Simulation summary

orthorhombic ordered BaZr0.5Ti0.5O3 in Amm2 / HSE06 hybrid DFT / computed energy band gap 4.31 eV; vs lab value: BaZr0.5Ti0.5O3 (alloy, Pm-3m): band gap = 3.3 eV (diffuse reflectance)
tetragonal ZnSn2PbO4 in I4mm / r2SCAN meta-GGA (remark: doubtful: it includes the strain energy of another functional's geometry) / ΔE_f -1.43 eV/atom
MgHgTe2 in R3m / SevenNet-l3i5 (machine-learned potential) / V/N 36.0 Å3/atom
orthorhombic Pd3Fe in Pmmn / MACE-MPA-0 (machine-learned potential) (remark: without LO-TO splitting) / maximum zone-center phonon frequency (no LO-TO splitting) 210 cm-1
CsCl-type AlPd, [110] axis strained uniaxially by +0.8% / DFT (PBEsol) (remark: without LO-TO splitting) / maximum zone-center phonon frequency (no LO-TO splitting) 243 cm-1
rhombohedral ordered Na0.5Li0.5NbO3 in R3 / RPBE / m_h* (harmonic average over directions) 2.734 m_e
trigonal ordered ZrS0.75Se1.25 in P3m1, at the lattice parameters of Pt4S3Se5 / DFT (PBE) / N(E) within ~0.4 eV of E_F 0.157 states/eV per atom
InB2N3 in C2/m / r2SCAN+rVV10 (remark: doubtful: the cells may differ in a second way, such as a distortion that only some of them made, so their differences needn't come from the stated change) / conduction-band effective mass 0.36 m_e
trigonal Mo7Ir3 in P3m1 / DFT (PBEsol) / crystallographic density D_x 13.88 g/cc / mean nearest-neighbour distance 2.727 Å / lattice constant a 2.745 Å / unit cell dimension c 22.90 Å / mean distance between the molybdenum site and the 12 closest atoms 2.778 Å
trigonal CSi2 in P-3m1, [11-20] axis strained uniaxially by +0.75% / DFT (PBEsol) / computed energy band gap 0.00 eV
GaB4P5 in Cm, +2.4% biaxial strain in the (001) plane, other dimensions held / GFN1-xTB (tight binding) / computed energy band gap 0.80 eV
LaYTa2O8 in P2 / DFT (PBE) / lattice constant a 5.243 Å / b-axis length 5.668 Å / unit cell dimension c 5.426 Å / crystallographic density D_x 7.440 g/cc / mean nearest-neighbour distance 2.005 Å / lattice angle β of the conventional cell 96.65 degrees
fluorite-type SiO2 / r2SCAN meta-GGA (remark: doubtful: it includes the strain energy of another functional's geometry) / energy relative to the P41212 phase 1297 meV per atom
tetragonal KLi2BN2 in I4/mmm / DFT-LDA / incompressibility 67 GPa
B2 FeCo / DFT (PBEsol) / crystallographic density D_x 8.689 g/cc / mean nearest-neighbour distance 2.424 Å / lattice constant a 2.799 Å / mean distance between the cobalt site and the 8 closest atoms 2.424 Å; vs lab value: density = 8.23 g/cm³ (wairauite, calculated from X-ray cell), a = 2.855 Å (CsCl type (B2))
orthorhombic Ti3MoCN3 in Amm2 / MACE-MPA-0 (machine-learned potential) / V/N 9.8 Å3/atom
MgZn3O4 in Cm, +1.2% biaxial strain in the (100) plane / DFT-LDA (remark: doubtful: it includes the strain energy of another functional's geometry) / strain energy per atom 5.911 meV per atom
trigonal ordered In0.75Ga0.125Al0.125N in P3m1, +3% (0001) biaxial strain / DFT-LDA (remark: doubtful) / strain energy per atom 21.79 meV per atom
TaVIr2 in P4/mmm / DFT (PBE) / V/N 15.0 Å3/atom
cubic ordered Mg0.25Zn0.75S in Pm-3m, 10 GPa / r2SCAN meta-GGA (remark: doubtful: the gap is so narrow that the bands may be crossed or inverted) / computed smallest direct gap 0.773 eV; vs lab value: Mg0.25Zn0.75S (alloy, P63mc): band gap = 3.95 eV (film, 300 K, optical transmission)
orthorhombic RuVO4 in Cmmm, at the lattice parameters of RuNbO4 / LAK / N(E) within ~0.2 eV of E_F 0.172 states/eV per atom / degree of spin polarisation around E_F -50.72 % / maximum local spin moment 1.513 Bohr magnetons
rhombohedral CuAsSe2 in R3m / DFT (PBEsol) / V/N 23.1 Å3/atom
EuAu2Sn in Fm-3m, -2.4% biaxial strain in the (110) plane / DFT (PBEsol) (remark: doubtful) / N(E) within ~0.2 eV of E_F 1.022 states/eV per atom / degree of spin polarisation around E_F 66.11 %
Ba2TiTaO6 in P4/mmm / DFT (PBE) / V/N 13.7 Å3/atom
trigonal ordered Hf0.5Zr0.5S0.75Se1.25 in P3m1, +2% (0001) biaxial strain / HSE06@PBE / computed energy band gap 1.27 eV
tetragonal Hf2AgCd in P4mm, (001) biaxial strain, ε_∥ = +3%, ε_⊥ = 0 / DFT (PBE) (remark: doubtful: differences from other cells or methods may come from unequal k-meshes, smearings or other settings; without LO-TO splitting) / maximum zone-center phonon frequency (no LO-TO splitting) 144 cm-1
tetragonal HfTi2NbN4 in P4mm, +0.75% (100) biaxial strain / DFT (PBEsol) / N(E) within ~0.2 eV of E_F 0.400 states/eV per atom / strain energy per atom 1.923 meV per atom / mean biaxial stress (tension positive) 4.252 GPa
cubic ErYZnCd in F-43m / PET-OMat-S (machine-learned potential) / V/N 24.4 Å3/atom
cubic MnGa2O4 in Fd-3m / DFT (PBEsol) / polycrystalline transverse sound velocity 3.329 km s⁻¹ / Debye temperature from elastic constants 505.0 K
orthorhombic Hf3NbO8 in Amm2 / DFT (PBE) (remark: doubtful) / N(E) within ~0.4 eV of E_F 0.304 states/eV per atom
trigonal ordered Cd2Ge0.5Si0.5O4 in P3m1 / PBE0@PBE / computed smallest direct gap 3.431 eV
trigonal ordered In0.5Al0.5BN2 in P3m1 / HSEsol / computed smallest direct gap 1.990 eV